Calculated properties

Crystal; Symmetry; Case; Method; Remark; Result; experimental value
hexagonal La3Y2NiPb3; P6_3/mcm; -; GGA-PBE; -; calculated band gap E_g 0.00 eV; -
trigonal Pb6As2S11; P-3; -; r²SCAN; -; formation energy -0.34 eV atom⁻¹; -
orthorhombic TiSnF8; Pmn2_1; -; HSE; -; calculated band gap E_g 5.90 eV; -
rhombohedral CsBiTe2; R-3m; -; HSEsol; -; net spin moment 0.00 μB per atom; -
tetragonal MnHf3N3; P4/mmm; compare: mixture; RPBE against the same mixture; -; RPBE energy relative to the mixture of competing phases -4 meV per atom; -
monoclinic WMoCl4F2; Cm; -; r2SCAN+rVV10; -; "ρ 4.74 g/cm3; signed distance to the hull of all other phases (positive above) 56 meV per atom; energy of cohesion 4.28 eV atom⁻¹"; -
tetragonal PbBiO2F; P4/nmm; -; optB86b-vdW; -; formation energy -1.55 eV atom⁻¹; -
orthorhombic Sc2Si; Pnma; -; r²SCAN; -; net spin moment 0.61 μB per atom; -
monoclinic Li2SrP4O12; C2; -; HSE; -; calculated band gap E_g 7.36 eV; -
tetragonal Li3AsO4 (lithium arsenate); I-42m; -; the RPA on the volume (on PBEsol's orbitals); -; volume in the random-phase approximation 10.43 A^3/atom; -
tetragonal TiCl2F; I4_1md; -; r2SCAN+U+rVV10; the magnetic order is undecided; "largest atomic magnetic moment 0.68 Bohr magnetons; net magnetization 0.13 T; ferromagnetic stabilization energy relative to the lowest competing magnetic order 0.0 meV per magnetic atom"; -
orthorhombic MgPtSi; Pnma; -; GGA-PBE; -; "ρ 8.37 g/cm3; signed distance to the hull of all other phases (positive above) -69 meV per atom; energy of cohesion 4.59 eV atom⁻¹; DOS at the Fermi level 0.29 per eV per atom"; -
orthorhombic KVMoO6; Pnma; -; evGW0 from r2SCAN; -; E_g^dir (evGW₀) 5.62 eV; -
cubic NaBa2ReH6; Fm-3m; -; HSE; -; calculated band gap E_g 1.96 eV; -
tetragonal TlF3 (thallium(III) fluoride); I-4; -; r2SCAN+rVV10; -; cell volume per atom 11.9 A^3/atom; TlF3 (Pnma): volume = 12.40 Å³/atom (diffraction)
baddeleyite-type niobium oxynitride; -; -; an optimally tuned hybrid with spin-orbit coupling; -; calculated band gap E_g 2.44 eV; NbON (P21/c): band gap = 2.1 eV (film)
monoclinic Li11Fe4N8; C2; -; r²SCAN; -; cell volume per atom 9.4 A^3/atom; -
monoclinic PrCuPtO4; C2/c; -; GGA-PBE; -; cell volume per atom 12.6 A^3/atom; -
cubic TaFe2Co; F-43m; -; r²SCAN; -; formation energy -0.09 eV atom⁻¹; -
orthorhombic CaGd2TlN; Imma; -; r²SCAN; -; "ρ 8.19 g/cm3; signed distance to the hull of all other phases (positive above) 12 meV per atom; energy of cohesion 4.38 eV atom⁻¹; DOS at the Fermi level 0.09 per eV per atom"; -
monoclinic manganese metagermanate; -; -; r2SCAN+U+rVV10; -; cell volume per atom 11.8 A^3/atom; MnGeO3 (Pbca): volume = 12.20 Å³/atom (diffraction)
monoclinic Na2ZnAl2O5; C2/m; -; r²SCAN; -; "ρ 4.30 g/cm3; signed distance to the hull of all other phases (positive above) 53 meV per atom; energy of cohesion 5.03 eV atom⁻¹"; -
BiOF; P3121; -; GGA-PBE; -; net spin moment 0.00 μB per atom; -
tetragonal AgGaTe2 (silver gallium telluride); P-4m2; -; r2SCAN+rVV10; -; "ρ 5.95 g/cm3; signed distance to the hull of all other phases (positive above) 32 meV per atom; energy of cohesion 3.07 eV atom⁻¹"; "AgGaTe2 (I-42d): cohesive energy = 2.81 eV per atom (heat of atomization); AgGaTe2 (chalcopyrite, I-42d): density = 6.05 g/cm³ (X-ray)"
tetragonal GdRh5Tl4; P4/m; -; r²SCAN; -; "ρ 13.72 g/cm3; energy of cohesion 4.13 eV atom⁻¹; DOS at the Fermi level 0.32 per eV per atom"; -
monoclinic GaSiCl3; P2/m; -; r2SCAN+rVV10; -; net spin moment 0.00 μB per atom; -
K3AsO3S; R3c; -; HSE; -; calculated minimum direct energy gap 4.76 eV; -
chalcopyrite silver indium selenide; -; -; HSE06+D3; -; cell volume per atom 26.9 A^3/atom; volume = 27.00 Å³/atom (diffraction)
orthorhombic K2P3; Fmmm; -; a fit to the RPA's screening (on r2SCAN's bands); -; screening parameter 1.15 Å⁻¹; -
cubic Sm3CSb; Pm-3m; -; r²SCAN; -; cell volume per atom 24.9 A^3/atom; -
GdRhBe; Pnma; -; GGA-PBE; -; net spin moment 0.00 μB per atom; -
K3Cu2AgP2; C2/m; -; r²SCAN; -; net spin moment 0.00 μB per atom; -